Calculated properties

We ran DFT (PBEsol) on the (11-20) surface plane of ordered In0.75Al0.25N (P3m1, trigonal) (thickness t = 5.1 Å) and found that its calculated band gap Eg is 0.5 eV.
We ran rSCAN on the tantalum tungsten oxide Ta3WO8 (C2/m, monoclinic) (remark: doubtful: it includes the strain energy of another functional's geometry) and found that its formation energy from the elements is -2.6 eV per atom.
Measurements on Ti2O3 (R-3c) find a volume of 10.44 Å³/atom (diffraction). We ran MACE-MPA-0 (machine-learned potential) on α-Ti2O3 and found that its mean atomic volume is 11 Å3/atom.
When the (11-20) surface plane of hexagonal MoP (thickness t = 6.5 Å) is calculated with DFT (PBE), the DOS within ~0.2 eV of EF is 0.789 states/eV per atom.
We ran DFT (PBEsol) on the (11-20) surface plane of titanium tantalum carbide TiTaC2 (R-3m, rhombohedral) (thickness t = 4.6 Å) and found that its WF is 4.0 eV.
When the (100) surface plane of vanadium tungsten nitride VWN2 (Imm2, orthorhombic) (thickness t = 7.1 Å) is calculated with DFT (PBE), the WF is 4.5 eV.
When the (11-20) surface of MgZnO2 (R-3m) (6.1 Å film) is calculated with DFT (PBE), the ionization energy is 4.9 eV.
We ran DFT (PBE) on the (010) surface of FeB-type TiSi (Pnma) (9.1 Å film) (remark: doubtful: it includes the strain energy of another functional's geometry) and found that its surface energy σ is 1.9 J m⁻².
We ran PET-OMat-S (machine-learned potential) on the (010) surface plane of ordered W0.5Mo0.5Si2 (Pmmn, orthorhombic) (thickness t = 3.9 Å) and found that its surface energy σ is 2.2 J m⁻².
We ran SevenNet-0 (machine-learned potential) on a neutral Al vacancy (site 4 of 4) in TaNb2Al9 (Immm) (36-atom cell, from the pure elements) and found that its formation energy is 1.7 eV.
When WMoV2Li4O8 (P-1, triclinic) is calculated with TPSS (remark: doubtful: it includes the strain energy of another functional's geometry), the ΔH_mix relative to Li2VMoO4 (C2/m) and Li2VWO4 (C2/m) is -1.882 meV per atom.
We ran PBE+D3(BJ) on a 2D sheet of Sn3SSe5 (Cm, monoclinic) (2 layers thick) and found that its cleavage energy is 0.4 J m⁻².
When a Sn substitutional on In in ordered In0.25Ga0.75Se (P3m1, trigonal) (1/4 substitution) is calculated with r²SCAN+D3(BJ) (remark: doubtful), the c lattice constant is 16.28 Å and the per-atom volume change ΔV/V0 is 0.731 %.
When the (100) surface plane of MgSiO3 (C2/m, monoclinic) (thickness t = 5.2 Å) is calculated with WC, the ionization energy is 6.4 eV.
We ran r²SCAN+D3(BJ)-ATM on a 2D sheet of Pt3S2Se4 (C2/m, monoclinic) (2 layers thick) and found that its ionization energy is 5.6 eV.
When a thin (001)-oriented layer of RhCo2 intermetallic (film thickness ~12 Å, {110}-oriented with respect to the parent cubic axes, Ru in place of the outermost Co) is calculated with DFT (PBEsol), the WF is 4.7 eV.
We ran Stillinger-Weber (force field) on Zn3Hg3Se3TeS2 (P31m, trigonal) and found that its mean atomic volume is 25 Å3/atom.
When the (110) surface plane of Li2ClF (P4/mmm, tetragonal) (thickness t = 9.5 Å) is calculated with DFT (PBE) (remark: doubtful: the cells may differ in a second way, such as a distortion that only some of them made, so their differences needn't come from the stated change), the average nearest-neighbor distance is 2.092 Å, the extent of the slab's atomic coordinates along the surface normal is 8.341 Å and the minimum distance between any two atoms is 1.810 Å.
We ran DFT-LDA on a Sb substitutional on Te (next to 3 Ge and 3 Sn) in Sn2GeSeTe2 (P3m1, trigonal) (1/8 substitution) (remark: doubtful: it includes the strain energy of another functional's geometry) and found that its substitution energy E_sub is 0.6 eV.
We ran PET-OMat-S (machine-learned potential) on a neutral Ge vacancy defect (site 2 of 4) in ordered Ge0.8Si0.2 (C2/m, monoclinic) (30-site supercell, μ_Ge at the Ge-rich limit) and found that its formation energy is 2.5 eV.
We ran HSE06@PBE on SnHfGeSi3N8 (Pm, monoclinic) and found that its calculated band gap Eg is 3.1 eV.
When a Sr substitutional on Ca in calcium palladium germanide CaPd2Ge2 (I4/mmm, tetragonal) (1/5 substitution) is calculated with WC (remark: doubtful: it includes the strain energy of another functional's geometry), the substitution energy E_sub is -0.1 eV.
We ran HSE06@PBE on Mo4S5Se3 (P3m1) and found that its calculated widest DOS gap near the Fermi level EF is 0.835 eV and its calculated energy separation between the highest filled and lowest empty states is 0.835 eV.
In experiments on Si2N2O (Cmc21), the volume is 11.76 Å³/atom (diffraction). We ran PET-OMAD-S+D3(BJ) (machine-learned potential) on Si2N2O (Cmc21) and found that its mean atomic volume is 12 Å3/atom.